1. cubic Ge₃Sb₄O₁₂ (I4̄3d): r2SCAN meta-GGA Debye sound velocity 2.97 km/s, fastest elastic wave speed in any crystal direction 4.21 km/s, minimum sound velocity over all directions 2.58 km/s, polycrystalline specific acoustic impedance ρv_L 20.9 MRayl, Cahill minimum thermal conductivity κ_min at 300 K 0.80 W/(m K)
2. NiAsO3 (P1): r2SCAN meta-GGA Debye sound velocity 3.39 km/s, fastest elastic wave speed in any crystal direction 7.33 km/s, minimum sound velocity over all directions 2.55 km/s, polycrystalline specific acoustic impedance ρv_L 29.0 MRayl, Cahill minimum thermal conductivity κ_min at 300 K 1.10 W/(m K)
3. chalcopyrite ZnGeP2 (I-42d): r2SCAN meta-GGA Debye sound velocity 4.00 km/s, fastest elastic wave speed in any crystal direction 6.54 km/s, minimum sound velocity over all directions 3.01 km/s, polycrystalline specific acoustic impedance ρv_L 25.6 MRayl, Cahill minimum thermal conductivity κ_min at 300 K 0.89 W/(m K)
4. tetragonal Al₂GeTe (I4̄2d): r2SCAN meta-GGA Debye sound velocity 3.18 km/s, fastest elastic wave speed in any crystal direction 5.31 km/s, minimum sound velocity over all directions 2.37 km/s, polycrystalline specific acoustic impedance ρv_L 19.8 MRayl, Cahill minimum thermal conductivity κ_min at 300 K 0.62 W/(m K)
5. rhombohedral InGeTe (R3̄m): r²SCAN+rVV10 Debye sound velocity 1.98 km/s, fastest elastic wave speed in any crystal direction 3.65 km/s, minimum sound velocity over all directions 1.48 km/s, polycrystalline specific acoustic impedance ρv_L 17.4 MRayl, Cahill minimum thermal conductivity κ_min at 300 K 0.37 W/(m K)
6. lanarkite (Pb₂O(SO₄)): r2SCAN meta-GGA Debye sound velocity 1.59 km/s, fastest elastic wave speed in any crystal direction 3.72 km/s, minimum sound velocity over all directions 0.64 km/s, polycrystalline specific acoustic impedance ρv_L 21.2 MRayl, Cahill minimum thermal conductivity κ_min at 300 K 0.51 W/(m K)
7. hexagonal BaAl₁₂O₁₉ (P6₃mc): r2SCAN meta-GGA Debye sound velocity 6.07 km/s, fastest elastic wave speed in any crystal direction 10.19 km/s, minimum sound velocity over all directions 5.11 km/s, polycrystalline specific acoustic impedance ρv_L 39.9 MRayl, Cahill minimum thermal conductivity κ_min at 300 K 1.67 W/(m K)
8. rhombohedral HgCdSeS (R3m): r2SCAN meta-GGA Debye sound velocity 1.71 km/s, fastest elastic wave speed in any crystal direction 3.65 km/s, minimum sound velocity over all directions 1.13 km/s, polycrystalline specific acoustic impedance ρv_L 21.9 MRayl, Cahill minimum thermal conductivity κ_min at 300 K 0.38 W/(m K)
9. zinc-blende GaN (F4̄3m): r2SCAN meta-GGA Debye sound velocity 4.70 km/s, fastest elastic wave speed in any crystal direction 8.21 km/s, minimum sound velocity over all directions 3.28 km/s, polycrystalline specific acoustic impedance ρv_L 46.0 MRayl, Cahill minimum thermal conductivity κ_min at 300 K 1.37 W/(m K); vs lab value: GaN (P63mc): mean speed of sound 4.939 km/s (single crystal, average of measured single-crystal elastic constants)
10. Al2GeS (I-42d): r2SCAN meta-GGA Debye sound velocity 3.92 km/s, fastest elastic wave speed in any crystal direction 6.74 km/s, minimum sound velocity over all directions 2.68 km/s, polycrystalline specific acoustic impedance ρv_L 19.0 MRayl, Cahill minimum thermal conductivity κ_min at 300 K 0.84 W/(m K)
11. defect chalcopyrite ZnGa2Se4 (I-4): r2SCAN meta-GGA Debye sound velocity 2.55 km/s, fastest elastic wave speed in any crystal direction 4.32 km/s, minimum sound velocity over all directions 1.82 km/s, polycrystalline specific acoustic impedance ρv_L 20.4 MRayl, Cahill minimum thermal conductivity κ_min at 300 K 0.55 W/(m K)
12. monoclinic Al₂Ge₂O₇ (C2/c): r2SCAN meta-GGA Debye sound velocity 4.47 km/s, fastest elastic wave speed in any crystal direction 8.11 km/s, minimum sound velocity over all directions 3.58 km/s, polycrystalline specific acoustic impedance ρv_L 29.4 MRayl, Cahill minimum thermal conductivity κ_min at 300 K 1.32 W/(m K)
13. rhombohedral CdAl₄As₄S (R3m): r2SCAN meta-GGA Debye sound velocity 3.44 km/s, fastest elastic wave speed in any crystal direction 6.05 km/s, minimum sound velocity over all directions 2.52 km/s, polycrystalline specific acoustic impedance ρv_L 22.1 MRayl, Cahill minimum thermal conductivity κ_min at 300 K 0.73 W/(m K)
14. Al5Sb3Te3 (Pmm2): r²SCAN+rVV10 Debye sound velocity 2.54 km/s, fastest elastic wave speed in any crystal direction 4.49 km/s, minimum sound velocity over all directions 1.65 km/s, polycrystalline specific acoustic impedance ρv_L 17.8 MRayl, Cahill minimum thermal conductivity κ_min at 300 K 0.47 W/(m K)
15. Zn3In2Te6 (C2): r²SCAN+U Debye sound velocity 2.04 km/s, fastest elastic wave speed in any crystal direction 3.52 km/s, minimum sound velocity over all directions 1.47 km/s, polycrystalline specific acoustic impedance ρv_L 18.2 MRayl, Cahill minimum thermal conductivity κ_min at 300 K 0.37 W/(m K)
16. orthorhombic MgAl₂SiN₄ (Pmn2₁): r2SCAN meta-GGA Debye sound velocity 6.86 km/s, fastest elastic wave speed in any crystal direction 11.05 km/s, minimum sound velocity over all directions 5.78 km/s, polycrystalline specific acoustic impedance ρv_L 34.1 MRayl, Cahill minimum thermal conductivity κ_min at 300 K 1.64 W/(m K)
17. tetragonal CsTlMnCl₄ (P4/nmm): r²SCAN+U+rVV10 Debye sound velocity 1.31 km/s, fastest elastic wave speed in any crystal direction 3.42 km/s, minimum sound velocity over all directions 0.65 km/s, polycrystalline specific acoustic impedance ρv_L 12.5 MRayl, Cahill minimum thermal conductivity κ_min at 300 K 0.31 W/(m K)
18. tetragonal Mg₂SeS (P4̄m2): r²SCAN+rVV10 Debye sound velocity 2.90 km/s, fastest elastic wave speed in any crystal direction 5.84 km/s, minimum sound velocity over all directions 1.92 km/s, polycrystalline specific acoustic impedance ρv_L 14.9 MRayl, Cahill minimum thermal conductivity κ_min at 300 K 0.65 W/(m K)
19. LaBi2O4Cl (P4/mmm): r²SCAN+rVV10 Debye sound velocity 2.26 km/s, fastest elastic wave speed in any crystal direction 5.07 km/s, minimum sound velocity over all directions 1.53 km/s, polycrystalline specific acoustic impedance ρv_L 30.9 MRayl, Cahill minimum thermal conductivity κ_min at 300 K 0.64 W/(m K)
20. monoclinic Th(TeO₃)₂ (P2₁/c): r2SCAN meta-GGA Debye sound velocity 2.18 km/s, fastest elastic wave speed in any crystal direction 4.31 km/s, minimum sound velocity over all directions 1.60 km/s, polycrystalline specific acoustic impedance ρv_L 23.1 MRayl, Cahill minimum thermal conductivity κ_min at 300 K 0.62 W/(m K)
21. orthorhombic CuAuS (Cmcm): r2SCAN meta-GGA Debye sound velocity 1.25 km/s, fastest elastic wave speed in any crystal direction 4.14 km/s, minimum sound velocity over all directions 0.62 km/s, polycrystalline specific acoustic impedance ρv_L 25.7 MRayl, Cahill minimum thermal conductivity κ_min at 300 K 0.40 W/(m K)
22. Cs3AuO (P63/mmc): r²SCAN+rVV10 Debye sound velocity 0.94 km/s, fastest elastic wave speed in any crystal direction 2.34 km/s, minimum sound velocity over all directions 0.48 km/s, polycrystalline specific acoustic impedance ρv_L 10.9 MRayl, Cahill minimum thermal conductivity κ_min at 300 K 0.19 W/(m K)
23. triclinic Li₂ZnNb₄O₁₂ (P1): r2SCAN meta-GGA Debye sound velocity 4.01 km/s, fastest elastic wave speed in any crystal direction 6.79 km/s, minimum sound velocity over all directions 3.35 km/s, polycrystalline specific acoustic impedance ρv_L 32.2 MRayl, Cahill minimum thermal conductivity κ_min at 300 K 1.24 W/(m K)
24. orthorhombic Mg₂GaAsN₄ (Pmn2₁): r2SCAN meta-GGA Debye sound velocity 4.82 km/s, fastest elastic wave speed in any crystal direction 8.37 km/s, minimum sound velocity over all directions 3.62 km/s, polycrystalline specific acoustic impedance ρv_L 34.2 MRayl, Cahill minimum thermal conductivity κ_min at 300 K 1.36 W/(m K)